PBEsol predicts that orthorhombic Hf2Ti2Mn3Ir (Pmmm) (-0.8% biaxial strain in the (100) plane) has a volume of 14.3 Å³ per atom.
GFN1-xTB (tight binding) gives tetragonal Nb8Au (I4/mmm) a volume of 18.0 Å³ per atom.
SOGGA11 predicts that orthorhombic Zr3C4 (Immm) has a volume of 12.3 Å³ per atom.
PBEsol gives monoclinic Cr5NiTe8 (P2/m) (-0.5% biaxial strain in the (001) plane) a volume of 21.9 Å³ per atom.
SevenNet-0 (machine-learned potential) predicts that orthorhombic HfTa4 (Fmmm) has a volume of 18.9 Å³ per atom.
r2SCAN predicts that Sr2MnGe2OS6 (P-421m) (spins alternating (100) planes) has a volume of 23.6 Å³ per atom. Experiment gives Sr2MnGe2OS6 (P-421m) a volume of 23.42 Å³/atom (293 K, diffraction).
rev-vdW-DF2 gives triclinic AuFeIBr3 (P1) a volume of 31.0 Å³ per atom.
r2SCAN predicts that orthorhombic La2FeRhGe4 (Amm2) (+1.5% biaxial strain in the (010) plane) has a volume of 20.3 Å³ per atom.